Computed values

Crystal, Space group, Case, Theory, Calculated bandgap energy [eV], lab value
ScInCO, R-3m, -, sX-LDA, 0.23, -
KAg2PSe4, I-42m, -, HSE06, 1.44, -
Mg2RuIn, P63/mmc, -, HSE12s, 0.00, -
BaYAgSe3, Cmcm, -, PBEsol, 1.15, -
lithium gallium selenide (LiGaSe2), I-42d, -, PBEsol, 2.12, "band gap 3.4 eV (powder, optical band gap)"
GaScIn2N4, Cmmm, -, GW (G0W0@HSE06), 2.00, -
half-Heusler TaFeSb, F-43m, +1.6% biaxial strain in the (111) plane, r2SCAN, 1.04, unstrained TaFeSb (F-43m): band gap 0.53 eV (room-temperature FTIR reflectance)
Mg2PN3, Cmc21, -, DD-r2SCANH, 6.12, "optical gap 5.0 eV (at an unstated temperature, by diffuse reflectance spectroscopy)"